First-principles data

With PBEsol+D3, we obtain for matlockite-type BaFCl in P4/nmm (at 2 GPa) a theoretical band gap of 5.6 eV.
With WC, we obtain for Cu₂CdMgO₄ in Pm, no. 6 (ordered Pm structure with 46% unlike-atom pairs) a theoretical band gap of 0.0 eV.
Calculations on FeCdO₂ in P4/mmm, no. 123 with PW91+U yield a theoretical band gap of 0.0 eV.
With HSE06@PBE, we obtain for InGaO3 in R3c (+3% uniaxial strain along [0001]) a theoretical band gap of 3.2 eV. Experiment gives unstrained InGaO3 (β-Ga2O3 type, C2/m) a band gap of 3.3 eV (approximate).
Calculations on MoWHf₂O₈ in Cmmm, no. 65 with PBEsol yield a theoretical band gap of 0.0 eV.
Calculations on H2Zn2SiO5 in Imm2 with PBEsol yield a theoretical band gap of 3.2 eV.
With PBE, we obtain for Au₆CsRbS₄ in Cm, no. 8 a theoretical band gap of 1.4 eV.
With mBJ, we obtain for H-LaBO₃ (uniaxial strain ε = -1% along [001]) a theoretical band gap of 4.3 eV.
With GW (G0W0@PBEsol), we obtain for Al₃YN₄ in P3m1, no. 156 a theoretical band gap of 3.3 eV.
With LDA, we obtain for GaAlAsSb in P3m1 a theoretical band gap of 0.3 eV.
With HSE06@PBE, we obtain for NbTaAg₂O₆ in R3, no. 146 (+3.6% isotropic strain within the (0001) plane) a theoretical band gap of 3.6 eV.
With PBE, we obtain for Cs2TlAuBr6 in Fm-3m a theoretical band gap of 0.0 eV.
With B3LYP, we obtain for Cs₃BrI₂ in I4/mmm, no. 139 a theoretical band gap of 5.3 eV.
Calculations on Ge₂Y₂O₅ in P-3m1, no. 164 with r2SCAN yield a theoretical band gap of 0.8 eV.
With PBEsol, we obtain for MoW₂O₉ in Cmmm, no. 65 (+2% isotropic strain within the (010) plane) a theoretical band gap of 0.2 eV.
With GFN1-xTB (tight binding), we obtain for a 2D form of TiSSe (remark: doubtful: so small a gap may close between the k-points) a theoretical band gap of 0.1 eV.
With PBEsol, we obtain for SnSi2C3 in I-4m2 (-2.4% biaxial strain in the (001) plane) a theoretical band gap of 0.8 eV.
Calculations on Mn₃S₂Te in P3m1, no. 156 (in the unit cell of Cd₃S₂Te) with HSE06 yield a theoretical band gap of 0.7 eV.
Calculations on a 2D form of ZrSSe (in-plane ε_xx = ε_yy = +1%) with GFN1-xTB (tight binding) yield a theoretical band gap of 0.8 eV.
Calculations on PtRbCsI₆ in F-43m, no. 216 (-2.4% isotropic strain within the (111) plane) with PBEsol yield a theoretical band gap of 0.2 eV.
Calculations on ZnCoPb₂S₄ in P4/mmm, no. 123 with HSEsol yield a theoretical band gap of 0.0 eV.
Calculations on MoNbN₂ in R-3m, no. 166 with WC yield a theoretical band gap of 0.0 eV.
With r²SCAN+D4, we obtain for ordered CdS₀.₅Se₀.₅ in R3m, no. 160 a theoretical band gap of 1.1 eV.
Calculations on MgZnO2 in P-4m2 (+1.5% biaxial strain in the (001) plane, other dimensions held) with HSE06@PBE yield a theoretical band gap of 3.5 eV. Measurements on Mg0.5Zn0.5O (alloy) find a band gap of 4.5 eV (film).
With HSE06@PBE, we obtain for ordered GeS₀.₅Se₀.₅ in P2₁/c, no. 14 a theoretical band gap of 1.6 eV. As measured, GeS0.5Se0.5 (alloy, Pnma) has a band gap of 1.38 eV (polarised absorption and photoreflectance).
With HSE06, we obtain for VNbO4 in Cmmm (-4.5% uniaxial strain along [100], other dimensions held) a theoretical band gap of 0.0 eV.
Calculations on ZnHgCdSe₃ in Imm2, no. 44 (uniaxial strain ε = -0.75% along [100]) with PBEsol (remark: doubtful: the gap is so narrow that the bands may be crossed or inverted) yield a theoretical band gap of 0.1 eV.
Calculations on HfWZr2Si4 in Pm (-1% uniaxial strain along [010]) with PBEsol yield a theoretical band gap of 0.0 eV.
With PBEsol, we obtain for Sn₈AuSb in C222, no. 21 (-0.75% isotropic strain within the (010) plane) a theoretical band gap of 0.0 eV.
With PBEsol, we obtain for AuInTe2 in P-6m2 a theoretical band gap of 0.0 eV.
With SCAN, we obtain for ordered In₀.₄Al₀.₆P in Imm2, no. 44 (-2% isotropic strain within the (100) plane) a theoretical band gap of 1.5 eV.
Calculations on ThTi2O6 in C2/m (+3% uniaxial strain along [001], other dimensions held) with HSE03 yield a theoretical band gap of 4.4 eV.